Calculated properties

Calculations on V3MoC4 (space group I4/mmm) with revTPSS yield a mean density of states in a window of roughly ±0.4 eV centred on E_F of 0.572 states/eV per atom. With BEEF-vdW, we obtain for FeZn2 (space group I4/mmm) (spins up-up-down) a mean density of states in a window of roughly ±0.4 eV centred on E_F of 0.657 states/eV per atom, a spin polarisation near the Fermi level of -11.60 %, a maximum spin magnetic moment on a single atom of 2.426 Bohr magnetons and an energy relative to the FM-initialized state of 198.6 meV per Fe atom. Calculations on Ta4CoP (space group P4/mcc) with PBEsol yield a mean density of states in a window of roughly ±0.4 eV centred on E_F of 0.739 states/eV per atom. With PBEsol, we obtain for Ru12AlSi3 (space group P4/mmm) (on the lattice of Ni12AlSi3) a mean density of states in a window of roughly ±0.4 eV centred on E_F of 1.049 states/eV per atom. Calculations on Sc2Al3SiGe (space group P-1) (P-1 order with 0% unlike pairs) with LDA yield a mean density of states in a window of roughly ±0.4 eV centred on E_F of 0.312 states/eV per atom. Calculations on MnRu4Pb3 (space group I4/mmm) with AM05 yield a mean density of states in a window of roughly ±0.4 eV centred on E_F of 0.672 states/eV per atom and a maximum spin magnetic moment on a single atom of 3.528 Bohr magnetons. With optPBE-vdW, we obtain for PtCd15 (space group P-6m2) a mean density of states in a window of roughly ±0.4 eV centred on E_F of 0.296 states/eV per atom. Calculations on Ni2Mo3O8 (space group P63mc) (+1% biaxial strain in the (0001) plane) with r2SCAN (remark: doubtful: this method may have relaxed the cell to another structure than the given one) yield a mean density of states in a window of roughly ±0.4 eV centred on E_F of 0.278 states/eV per atom, a spin polarisation near the Fermi level of -59.53 %, a maximum spin magnetic moment on a single atom of 1.648 Bohr magnetons, an elastic strain energy of 2.549 meV per atom and a mean in-plane stress (negative in compression) of 3.700 GPa. Measurements on unstrained Ni2Mo3O8 (hexagonal, polar honeycomb M2Mo3O8 type, P63mc) find an ordered moment of 1.47 μB (single crystal, for Ni, 2 K, single-crystal neutron diffraction). Calculations on Pt2PdFe9 (space group P4/mmm) (-0.5% uniaxial strain along [001]) with PBEsol yield a mean density of states in a window of roughly ±0.4 eV centred on E_F of 1.188 states/eV per atom, a spin polarisation near the Fermi level of -37.98 % and a maximum spin magnetic moment on a single atom of 2.662 Bohr magnetons. Calculations on Ca8InN4 (space group R-3m) with TM (remark: doubtful: the average over energy may be far from the value at the Fermi level itself, and can even change the other way) yield a mean density of states in a window of roughly ±0.4 eV centred on E_F of 0.402 states/eV per atom. With r2SCAN, we obtain for Fe3CoPtNi7 (space group Pmmm) (-1% biaxial strain in the (001) plane) a mean density of states in a window of roughly ±0.4 eV centred on E_F of 0.564 states/eV per atom, a spin polarisation near the Fermi level of -50.44 % and a maximum spin magnetic moment on a single atom of 3.133 Bohr magnetons. With PBEsol, we obtain for Ta3W2Al6 (space group Cmmm) a mean density of states in a window of roughly ±0.4 eV centred on E_F of 0.487 states/eV per atom. With r2SCAN-L, we obtain for Nb11W (space group Immm) (at 20 GPa) a mean density of states in a window of roughly ±0.4 eV centred on E_F of 1.227 states/eV per atom. Calculations on Hf2Nb7C6 (space group P1) with HSE06 yield a mean density of states in a window of roughly ±0.4 eV centred on E_F of 0.237 states/eV per atom. With PBEsol, we obtain for CaMnRuGe2 (space group I-4m2) (spins 120° spiral) a mean density of states in a window of roughly ±0.4 eV centred on E_F of 0.670 states/eV per atom, a maximum spin magnetic moment on a single atom of 2.625 Bohr magnetons and an energy difference ΔE with respect to the FM-initialised solution of 153.8 meV per Mn atom. Calculations on Zr4HfAlN6 (space group C2/m) (-0.5% biaxial strain in the (001) plane) with MVS yield a mean density of states in a window of roughly ±0.4 eV centred on E_F of 0.249 states/eV per atom. Calculations on Fe2TlTe3 (space group Cmcm) (spins up-up-down-down) with PBEsol yield a mean density of states in a window of roughly ±0.4 eV centred on E_F of 0.717 states/eV per atom, a maximum spin magnetic moment on a single atom of 1.952 Bohr magnetons and an energy relative to the FM-initialized state of -6.551 meV per Fe atom. With r2SCAN-L, we obtain for Hf3ZrC2S2 (space group P-6m2) (P-6m2 order with 15% unlike pairs) a mean density of states in a window of roughly ±0.4 eV centred on E_F of 0.214 states/eV per atom. Calculations on HfZr3STe7 (space group P3m1) (at 4.5 GPa) with r2SCAN+rVV10 yield a mean density of states in a window of roughly ±0.4 eV centred on E_F of 0.287 states/eV per atom. Calculations on USSe (space group Pnma) (+1.5% uniaxial strain along [100]) with PBEsol yield a mean density of states in a window of roughly ±0.4 eV centred on E_F of 1.930 states/eV per atom, a spin polarisation near the Fermi level of 91.90 %, a maximum spin magnetic moment on a single atom of 1.795 Bohr magnetons, an elastic strain energy of 1.499 meV per atom and a uniaxial stress σ (positive in tension) of 1.447 GPa. With PBEsol, we obtain for Mg2LaNi9 (space group R-3m) a mean density of states in a window of roughly ±0.4 eV centred on E_F of 1.104 states/eV per atom. With PBEsol, we obtain for NpSi (space group P21/m) a mean density of states in a window of roughly ±0.4 eV centred on E_F of 2.258 states/eV per atom and a maximum spin magnetic moment on a single atom of 2.966 Bohr magnetons. With LDA, we obtain for AgPSe (space group Pnma) (+1.6% biaxial strain in the (001) plane) a mean density of states in a window of roughly ±0.4 eV centred on E_F of 0.166 states/eV per atom. With optPBE-vdW, we obtain for MnSn2 (space group I4/mcm) a mean density of states in a window of roughly ±0.4 eV centred on E_F of 0.629 states/eV per atom, a spin polarisation near the Fermi level of -27.68 % and a maximum spin magnetic moment on a single atom of 2.137 Bohr magnetons. Experiment gives it an ordered moment of 2.3 μB (tetragonal, for Mn, neutron diffraction).